Computed values

Within HSE06 hybrid DFT, Mo_Zr in LaZrN2 in R-3m (substitution level 1/7) is found to have a DOS within ~0.4 eV of E_F of 0.224 states/eV per atom. Within N12-SX, Y4Sb3Bi in Pm-3m is found to have a calculated energy band gap of 0.0 eV. Within PET-OMat-S (machine-learned potential), a neutral Ti vacancy (site 1 of 2) in Ti3CrPt12 in P4/mmm (32-atom cell, from the pure elements) is found to have a formation enthalpy of 3.4 eV. Within r2SCAN meta-GGA, SrTlO2Br in P21/m (remark: doubtful) is found to have a hole conductivity effective mass (directional harmonic mean) of 3.457 m_0. A (11-20)-oriented surface of Pt3Pd2Zn4 in P-3m1 (6.4 Å thick film) was studied in DFT (PBEsol), where its DOS within ~0.2 eV of E_F equals 0.360 states/eV per atom. Within r2SCAN meta-GGA, LaPt4CuGa2 in R-3m is found to have a DOS within ~0.4 eV of E_F of 0.382 states/eV per atom. The (101) surface of La3Ta2N6 in I4/mmm (4.0 Å film) was studied in r2SCAN meta-GGA, where its ⟨d_NN⟩ equals 2.077 Å, its film thickness (nucleus to nucleus) equals 3.297 Å and its minimum interatomic distance equals 1.881 Å. Neutral V_C (next to 3 Si and 1 Sn) in Sn2Si4C3Ge3 in P1 (24 atoms/cell) was studied in r2SCAN meta-GGA, where its DOS within ~0.4 eV of E_F equals 0.134 states/eV per atom. Within DFT (PBEsol), neutral N_i in Ta2Nb2VN5 in P-6m2 (40-atom host supercell, chemical potentials taken from the elemental phases) is found to have a formation enthalpy of 3.9 eV. SnP2 in Pa-3 was studied in WC (remark: doubtful: it includes the strain energy of another functional's geometry), where its heat of formation equals 0.0 eV atom⁻¹. Within DFT (PBEsol), Ge5Si2C9 in Pm is found to have a lattice parameter a of 6.002 Å, a b-axis length of 2.774 Å, a c-axis lattice parameter of 11.10 Å and an angle β between the conventional lattice vectors a and c of 102.6 °. tetragonal scheelite BiVO4 was studied in HSE06 hybrid DFT, where its lattice parameter a equals 5.110 Å, its c-axis lattice parameter equals 11.63 Å, its crystallographic density D_x equals 7.084 g cm⁻³, its ⟨d_NN⟩ equals 1.830 Å and its mean nearest-neighbour (NN) distance of bismuth for a coordination number of 8 equals 2.456 Å. Experiment gives it a = 5.147, c = 11.722 Å (tetragonal scheelite type). Experiment gives BiVO4 (pucherite, Pbcn) a density of 6.57 g/cm³ (calculated from X-ray cell). Within OFR2, Au substituting for As in Cu3AsS4 in P-43m (1 in 4) (remark: doubtful: it includes the strain energy of another functional's geometry) is found to have an energy of substitution of 0.6 eV. Li2SnI4 in P-1 was studied in DFT (PBEsol), where its lattice parameter a equals 4.383 Å, its b-axis length equals 7.323 Å and its c-axis lattice parameter equals 8.135 Å. Within DFT (PBEsol), MgRh3Zn2O8 in R-3m is found to have a DOS within ~0.4 eV of E_F of 0.462 states/eV per atom. Within DFT-LDA, a (11-20)-oriented surface of SnGeSeTe in R3m (10.5 Å thick film) is found to have an IP of 4.9 eV. Within r2SCAN meta-GGA, Sr2CoReO6 in P21/c (remark: not the ground state) is found to have a lattice parameter a of 5.610 Å, a b-axis length of 5.557 Å and a c-axis lattice parameter of 9.619 Å. Within DFT-LDA, the (100) surface of MgNiSi in P4/nmm (9.6 Å film) is found to have a DOS within ~0.2 eV of E_F of 0.578 states/eV per atom. Within DFT-LDA, VMoO5 in P4/n (remark: doubtful: the moment doesn't fit the electron count, so bands are partly filled on this k-mesh) is found to have a maximum local spin moment of 0.563 μ_B. As measured, it has an ordered moment of 0.41 μB (for V, 2 K, neutron powder diffraction). SrPt3P in C2/m was studied in TPSS, where its DOS within ~0.4 eV of E_F equals 0.401 states/eV per atom. Within DFT (PBEsol), Ti3Nb2Al2 in R-3m is found to have a DOS within ~0.2 eV of E_F of 1.186 states/eV per atom. Neutral V_La in LaRhSiN in P4/nmm (32 atoms/cell) was studied in SOGGA, where its DOS within ~0.4 eV of E_F equals 0.340 states/eV per atom. A neutral Sb-on-Ag antisite (site 5 of 6) in Ag11CuSn3Sb in Pmm2 (32-atom cell, from the pure elements) was studied in DFT-LDA (remark: doubtful: it includes the strain energy of another functional's geometry), where its formation enthalpy equals 0.7 eV. Within DFT (PBEsol), Pt_Be in beta-BeO (x_Pt = 3.12%) is found to have a total magnetic moment per cell of 2 μ_B and a maximum local spin moment of 0.994 μ_B.